Simulation summary

When Sn substituting for Si in YIr2Si2 (space group I4/mmm) (1 in 10) is calculated with DFT-LDA, the density of states within about 0.4 eV of the Fermi level is 0.326 states/eV per atom.

We ran GGA-PBEsol on a Hf substitutional on Sc in Y2ScInN4 (space group R-3m) (1 in 4) and found that its lattice constant a is 3.345 Å, its lattice constant c is 32.26 Å, its mean distance from the doped site to its 6 nearest neighbours is 2.266 Å and its change in volume per atom is -0.301 %.

When the (11-20) facet of ferroelectric LiNbO3 (space group R3c) (7.8 Å film) is calculated with DFT-LDA (remark: doubtful: it includes the strain energy of another functional's geometry), the surface energy is 1.55 J/m2.

When BaSrZrRuO6 (space group Pmmm) is calculated with GGA-PBEsol, the spin polarisation near the Fermi level is -9.51 %.

When an ultrathin sheet of ZrTiSn2S8 is calculated with LAK, the calculated band gap is 0.76 eV.

When the (11-20) facet of CuPt-ordered In2SbAs (8.9 Å film) is calculated with WC, the calculated smallest direct gap is 0.776 eV. In the lab, InAs0.50Sb0.50 (alloy, zinc blende, F-43m) shows a band gap of 0.11 eV (film, 5 K, magneto-infrared transmission).

We ran PBEsol+D3(BJ) on an Al substitutional on Si (site 2 of 2) in GeSi5N8 (space group I-4) (20% Al) and found that its net spin moment of the cell is 1 μB and its largest spin moment on one atom is 0.053 μB.

We ran MACE-MPA-0 (machine-learned potential) on a Sr substitutional on Ba in BaSi2 (space group P6/mmm) (1 in 12) and found that its substitution energy is 0.04 eV.

We ran r2SCAN+rVV10 on a Cs substitutional on Ba in BaCaTi2O6 (space group Amm2) (1 in 4) (remark: doubtful) and found that its net spin moment of the cell is 0.458 μB and its largest spin moment on one atom is 0.033 μB.

When PtAu (space group P4/mmm) is calculated with CHGNet 0.3.0 (machine-learned potential), the shear modulus (Hill average) is 26.55 GPa, the Young's modulus (Hill average) is 76.39 GPa, the energy of mixing from Pt and Au in the Fm-3m structure is 35.27 meV/atom, the Poisson's ratio (Hill average) is 0.439, the longitudinal speed of sound in a polycrystal is 3.550 km/s and the transverse speed of sound in a polycrystal is 1.175 km/s.

When InB2Sb3 (space group Imm2) is calculated with GGA-PBE, the volume is 23.2 Å³/atom.

We ran GGA-PBE on SiGe (space group Cm) and found that its lattice constant a is 17.29 Å, its lattice constant b is 3.972 Å and its lattice constant c is 7.935 Å.

We ran rev-vdW-DF2 on an ultrathin sheet of NiSnO2Cl2 (space group Pmm2) (1 layer) (remark: doubtful) and found that its work function is 4.95 eV.

When a (110) film of Ga2Cu (about 10 Å thick, with Pt for the outermost Ga) is calculated with DFT-LDA, the density of states within about 0.2 eV of the Fermi level is 0.472 states/eV per atom.

When the (11-20) facet of Nb2CN (space group R-3m) (7.8 Å film) is calculated with GGA-PBEsol, the density of states within about 0.2 eV of the Fermi level is 0.423 states/eV per atom.

We ran GGA-PBE on the (001) facet of scheelite LaNbO4 (8.8 Å film) and found that its ionization potential is 6.90 eV.

We ran GGA-PBEsol on Li2ZnGeO4 (space group Pc) and found that its lattice constant a is 5.040 Å, its lattice constant b is 5.426 Å, its lattice constant c is 8.089 Å and its β of the conventional cell is 128.3 °. As measured, Li2ZnGeO4 (Pc) has b = 5.45 Å (single crystal, single-crystal diffraction, on the paper's own axes).

When the (100) facet of Mg4ZnO5 (space group C2/m) (4.3 Å film) is calculated with GGA-PBEsol, the surface energy is 3.07 J/m2.

We ran HSE on a Br substitutional on Te (next to 2 Mo and 1 W) in a sheet of WMoTe4 (6.25% Br) (remark: doubtful) and found that its net spin moment of the cell is 0.500 μB and its largest spin moment on one atom is 0.247 μB.

When a sheet of HfZrSe2Te2 (space group Pm) (1 layer) is calculated with GGA-PBE (remark: doubtful), the work function is 4.78 eV.

We ran r²SCAN on a neutral Li-on-Sc antisite in LiCoSc2 (space group Fm-3m) (32-atom cell, from the pure elements) and found that its formation energy is 1.27 eV.

When the (111) facet of vacancy-ordered double perovskite Cs2SnBr6 (space group Fm-3m) (12.5 Å film) is calculated with PET-OMat-S (machine-learned potential), the surface energy is 0.04 J/m2.

We ran SevenNet-0 (machine-learned potential) on Pt6Si2Ge (space group P-6) and found that its formation energy is -0.54 eV/atom.

We ran r²SCAN on the (111) facet of CaF2 (space group Fm-3m) (6.2 Å film) (remark: doubtful: it includes the strain energy of another functional's geometry) and found that its surface energy is 0.48 J/m2. Experimentally, it has a surface energy of 0.45 J/m² (single crystal, (111) face, low temperature, cleavage).

When the (100) facet of RhCo (space group Pmmn) (5.2 Å film) is calculated with DFT-LDA, the density of states within about 0.2 eV of the Fermi level is 1.666 states/eV per atom, the spin polarisation near the Fermi level is -4.05 % and the largest spin moment on one atom is 1.725 μB.

When an As substitutional on Se (next to 3 Hf) in a sheet of Hf3VSe8 (4.17% As) is calculated with GGA-PBEsol (remark: doubtful), the change in area per atom is 0.439 %.

When HfSnO4 (space group Pmma) is calculated with MACE-MPA-0 (machine-learned potential), the formation energy is -2.59 eV/atom.

We ran GGA-PBE on the (001) facet of face-centered cubic Li (4.3 Å film) and found that its surface energy is 0.49 J/m2.

We ran PBE0 on a Si substitutional on N in Li5NCl2 (space group R-3m) (1 in 4) (remark: doubtful) and found that its calculated widest gap near the Fermi level is 0.716 eV and its net spin moment of the cell is 1 μB.

We ran r²SCAN on a P substitutional on Ge (site 7 of 8) in Pb3Ge8C (space group Pm) (12.5% P) and found that its density of states within about 0.4 eV of the Fermi level is 0.315 states/eV per atom.

We ran PET-OMAD-S (machine-learned potential) on Pd2SiGe (space group P21) (remark: doubtful: it relaxed to a cell whose proportions differ from the given one's by over 8%) and found that its transverse speed of sound in a polycrystal is 1.853 km/s and its elastic Debye temperature is 254.7 K.

When the (0001) facet of ilmenite-type ZnTiO3 (9.2 Å film) is calculated with PBE+U, the electron affinity is 2.64 eV.